Computed values

Compound	Symmetry	System	Theory	Remark	Atomic volume [Å^3/atom]	experiment
Ag<sub>2</sub>ZnGeTe<sub>4</sub>	I-42m	-	PBEsol	-	30	-
K<sub>2</sub>TlCl<sub>3</sub>	Immm	-	r2SCAN	-	32	-
In<sub>2</sub>AlAsSb<sub>2</sub>	P3m1	(0001) in-plane biaxial strain of -1%	PET-OMat-S (machine-learned potential)	-	32	-
In<sub>2</sub>CCl<sub>2</sub>	P-3m1	-	PET-MAD-S 1.6 (machine-learned potential)	-	20	-
gamma′-Ni3Al	Pm-3m	+3.6% biaxial strain in the (110) plane	PBEsol	-	11	-
Na<sub>2</sub>NiSnTe<sub>4</sub>	I-4	-	GAM	doubtful: it relaxed to a cell whose proportions differ from the given one's by over 8%	35	-
CoMoCu	P4/nmm	-	PBEsol	-	12	-
TaCo<sub>3</sub>Zn<sub>2</sub>	P4/mmm	-	HSE06	doubtful: the cell isn't fully relaxed	14	-
pyrite-type platinum dibismuthide	Pa-3	-	WC	-	26	volume = 25.08 Å³/atom (diffraction)
Zr3Se4Te2	P-3m1	-	r2SCAN+rVV10	-	27	-
Ta<sub>3</sub>Ru	Pm-3n	-	PBEsol	-	17	-
NiCuAl	Cmcm	(010) in-plane biaxial strain of +2.4%	vdW-DF3-opt1	-	12	-
YScPdCu	F-43m	-	SevenNet-0 (machine-learned potential)	-	20	-
V<sub>6</sub>Pd<sub>2</sub>CuAu	Amm2	-3% [001] uniaxial strain	HSE06	-	14	-
Cd5Se3Te2	Immm	-	PBEsol	-	24	-
Cd<sub>4</sub>SSe<sub>2</sub>Te	I-42m	-	WC	-	29	-
Pb<sub>2</sub>MnO<sub>3</sub>	Immm	-	HSE06	not the ground state	16	-
SnGe4	R3m	+1.6% uniaxial strain along [0001]	r2SCAN	-	26	-
Ca<sub>4</sub>PBiBrCl	P2/m	-	LDA	-	27	-
CdGaAlSe<sub>3</sub>Te	P1	-	MACE-MPA-0 (machine-learned potential)	-	29	-
Pb<sub>3</sub>Ge<sub>2</sub>Se<sub>2</sub>Te<sub>3</sub>	R3m	-	PET-OMAD-S (machine-learned potential)	-	28	-
HfVCS	P-6m2	-	r2SCAN	-	13	-
CdPd<sub>5</sub>As	P4/mmm	-	PET-OMat-S (machine-learned potential)	-	17	-
Ta8Co2SiGe	P422	-	vdW-DF3-opt2	-	16	-